Simulation summary

According to PBEsol, hexagonal GeTe [P6_3/mmc, hexagonal] has a bulk modulus K of 52 GPa. In experiments on GeTe (R3m), the bulk modulus is 35 GPa (synchrotron powder XRD in a diamond anvil cell).
At the PET-OMat-S (machine-learned potential) level, ZnMnGe [P4/nmm] (remark: not the ground state) shows a bulk modulus K of 107 GPa.
At the SevenNet-l3i5 (machine-learned potential) level, hexagonal In3Pd2Gd [P6/mmm, hexagonal] shows a bulk modulus K of 94 GPa.
At the PET-OMat-S (machine-learned potential) level, tetragonal MnScC2 [P4/nmm, tetragonal] shows a bulk modulus K of 198 GPa.
At the SevenNet-0 (machine-learned potential) level, Ag2MgGeS2Se2 [Fmm2] shows a bulk modulus K of 46 GPa.
According to PET-MAD-S 1.6 (machine-learned potential), monoclinic AgAu4Sb [C2/m, monoclinic] (remark: doubtful: it relaxed to a cell whose proportions differ from the given one's by over 8%) has a bulk modulus K of 107 GPa.
According to r2SCAN, orthorhombic MgK2I4 [Cmmm, orthorhombic] has a bulk modulus K of 11 GPa.
According to PBEsol, cubic Rh3W [Pm-3m, cubic] has a bulk modulus K of 319 GPa.